Computed values

Formula	Symmetry	Case	Theory	Remark	Calculated band gap [eV]	experiment
tetragonal scheelite BiVO4	I4_1/a, No. 88	-	PBE	-	2.1	-
ordered Zr0.25Ti0.75Si0.75Ge0.25	Pm, No. 6	at the lattice parameters of NbTi3Si3Ge	r²SCAN+SOC	-	0.0	-
LuTlTe2	I4/mcm, No. 140	-	HSE06@PBE	-	1.3	-
NaNdS2	R-3m	-1% biaxial strain in the (0001) plane	r²SCAN0+D4	-	4.0	-
Cd2ZnTe3	Cmc21	+2% biaxial strain in the (010) plane, other dimensions held	PBEsol	-	0.6	-
AlB5N3P3	P3m1, No. 156	-	GFN1-xTB (tight binding)	-	0.0	-
CuAu-ordered AlGaAs2	P-4m2	-	r²SCAN+D4	-	1.5	-
LaMnO3	Pm-3m	at 9 GPa	PBE	-	0.0	LaMnO3 (orthorhombic perovskite, Pnma) at ambient pressure: band gap 1.3 eV
W2Mo2S3Se5	P3m1	-	HSE03	-	0.9	-
Ni6GaSi	P4/mmm, No. 123	uniaxial strain ε = +2% along [110]	LDA	-	0.0	-
ilmenite-type MnGeO3	R-3, No. 148	uniaxial strain ε = -1.2% along [0001]	LDA	-	1.0	-
Ti2NbCo8Cu	Pmm2, No. 25	(001) plane strained biaxially by -1%	MS2	-	0.0	-
AlInAsSb	Pmm2	on the lattice of AlInPSb	PBEsol	-	0.3	-
HfSn3Se8	Pm-3m, No. 221	at p = 2 GPa	PBEsol	-	0.0	-
ordered W0.75Mo0.25O3	Cm, No. 8	at p = 2.5 GPa	HSE06@PBE	-	2.8	-
RuCoIr2Si8	P2/m	+1.5% uniaxial strain along [010]	PBE	-	0.0	-
LaBiS3	P3m1, No. 156	-	PBE	-	1.6	-
HfPtGe	P-62m, No. 189	at p = 2 GPa	PBEsol	-	0.0	-
Ag5CuSn2	Pmm2	-2% biaxial strain in the (100) plane	PBEsol	-	0.0	-
BiScO3	R3m, No. 160	-	PBE	-	2.9	-
ordered Mg2Si0.5Ge0.5	R-3m, No. 166	(0001) plane strained biaxially by -0.8%	PBE0@PBE	-	1.2	-
Sc2GeSb2Te7	P-3m1	-	r2SCAN	-	0.3	-
Nb3Mo3PtAl	Pmm2	-0.75% biaxial strain in the (100) plane	PBEsol	-	0.0	-
Ca3PbF8	Cmmm	-	HSE06@PBE	-	6.5	-
Ta2S5	Pmmn, No. 59	-	PBEsol	doubtful	0.7	-
CoNi4Si10	R-3m	-0.75% uniaxial strain along [0001]	PBE	-	0.0	-
MgZn3O4	P-43m	-3% uniaxial strain along [001]	HSE06	-	2.9	MgZn3O4 (alloy, P63mc): band gap 3.83 eV (film, optical absorption)
Y3Ir2Ga2Sb2	C2/m, No. 12	-	PBE	-	0.0	-
CuAlTe2	I-42d	-	PW91	-	1.1	band gap 2.06 eV
NaAsS2	R-3m, No. 166	at p = 4.5 GPa	PBEsol	-	1.2	NaAsS2 (P21/c) at ambient pressure: band gap 2.23 eV
zincblende ZnS	F-43m, No. 216	(001) plane strained biaxially by +1.5%	GW (G₀W₀@PBE)	-	3.0	unstrained ZnS (F-43m): band gap 3.7 eV (295 K, optical transmission)
ordered Sn0.5Si0.5S2	P-4m2, No. 115	-	HSEsol	-	2.3	-